{"formula": "Tl3PmDy2S6 (thallium promethium dysprosium sulfide)", "sg": "C2/m", "xc": "r²SCAN+rVV10", "volume per atom [A^3/atom]": 26.2}
{"formula": "Ga8Ge (gallium germanide)", "sg": "Fmmm", "xc": "r2SCAN", "volume per atom [A^3/atom]": 18.1}
{"formula": "C8H7Br2NO", "sg": "P21/c", "xc": "r²SCAN+rVV10", "volume per atom [A^3/atom]": 11.2}
{"formula": "InRh3Te5 (indium rhodium telluride)", "sg": "P2/m", "xc": "r2SCAN", "volume per atom [A^3/atom]": 23.5}
{"formula": "CsNa2PuI6 (cesium sodium plutonium iodide)", "sg": "R3", "xc": "r²SCAN+rVV10", "volume per atom [A^3/atom]": 43.0}
{"formula": "Fe2Si3 (iron silicide)", "sg": "P-3m1", "xc": "r2SCAN", "volume per atom [A^3/atom]": 11.6}
{"formula": "Li2Tl3NpS6 (lithium thallium neptunium sulfide)", "sg": "C2/m", "xc": "r2SCAN", "volume per atom [A^3/atom]": 23.5}
{"formula": "CaRh6Ge3Si", "sg": "P-6m2", "xc": "r2SCAN", "volume per atom [A^3/atom]": 15.1}
{"formula": "RbNaTe", "sg": "P4/nmm", "xc": "r²SCAN+rVV10", "volume per atom [A^3/atom]": 36.6}
{"formula": "intermetallic Fe2Pd9In", "sg": "P4/mmm", "xc": "r2SCAN", "volume per atom [A^3/atom]": 14.9}
{"formula": "Hf2ZrN (hafnium zirconium nitride)", "sg": "Pnna", "xc": "r2SCAN", "volume per atom [A^3/atom]": 17.7}
{"formula": "intermetallic BaMgPd2", "sg": "Pmmn", "xc": "r2SCAN", "volume per atom [A^3/atom]": 25.2}
{"formula": "MgWPd6", "sg": "P4/mmm", "xc": "r2SCAN", "volume per atom [A^3/atom]": 15.0}
{"formula": "intermetallic CaAuZn2Ga", "sg": "Imm2", "xc": "r2SCAN", "volume per atom [A^3/atom]": 19.4}
{"formula": "Na8As2Po", "sg": "Immm", "xc": "r²SCAN+rVV10", "volume per atom [A^3/atom]": 25.0}
{"formula": "intermetallic ScFe8Al3", "sg": "P3m1", "xc": "r2SCAN", "volume per atom [A^3/atom]": 13.2}
{"formula": "Sr2CuWO6", "sg": "C2/m", "xc": "r2SCAN", "volume per atom [A^3/atom]": 12.5, "experimental value": "Sr2CuWO6 (I4/m): volume = 12.40 Å³/atom (diffraction)"}
{"formula": "Co2TiTe3 (cobalt titanium telluride)", "sg": "P21/m", "xc": "r²SCAN+rVV10", "volume per atom [A^3/atom]": 23.2}
{"formula": "SrCrReO6 (strontium chromium rhenium oxide)", "sg": "P312", "xc": "r²SCAN+U", "volume per atom [A^3/atom]": 13.5}
{"formula": "SrPb2PtO6 (strontium lead platinum oxide)", "sg": "P21/c", "xc": "r2SCAN", "volume per atom [A^3/atom]": 14.6}
{"formula": "intermetallic SrCa4Ga2", "sg": "P21/m", "xc": "r2SCAN", "volume per atom [A^3/atom]": 34.0}
{"formula": "Ba2B12H12", "sg": "Fm-3", "xc": "r2SCAN", "volume per atom [A^3/atom]": 11.0}
{"formula": "HgIn2ICl", "sg": "C2/m", "xc": "r²SCAN+rVV10", "volume per atom [A^3/atom]": 32.2}
{"formula": "LiLu2Se3 (lithium lutetium selenide)", "sg": "Immm", "xc": "r2SCAN", "volume per atom [A^3/atom]": 21.8}
{"formula": "CsPbLaO3 (cesium lead lanthanum oxide)", "sg": "P21/m", "xc": "r²SCAN+rVV10", "volume per atom [A^3/atom]": 20.9}
{"formula": "CaAg5In", "sg": "I-4m2", "xc": "r2SCAN", "volume per atom [A^3/atom]": 20.2}
{"formula": "Na2Ta2SeS3", "sg": "P3m1", "xc": "r2SCAN", "volume per atom [A^3/atom]": 18.3}
{"formula": "Ti3BBi", "sg": "Cmcm", "xc": "r2SCAN", "volume per atom [A^3/atom]": 16.7}
{"formula": "FrNp2F8", "sg": "C2/m", "xc": "r2SCAN", "volume per atom [A^3/atom]": 16.9}
{"formula": "V6AlAs", "sg": "Pm-3", "xc": "r2SCAN", "volume per atom [A^3/atom]": 13.4}
{"formula": "ordered SrMg0.5Zn3.5", "sg": "P-4m2", "xc": "r2SCAN", "volume per atom [A^3/atom]": 20.9}
{"formula": "C6H7N3OS", "sg": "P-1", "xc": "r²SCAN+rVV10", "volume per atom [A^3/atom]": 9.3, "experimental value": "volume = 9.78 Å³/atom (123 K, diffraction)"}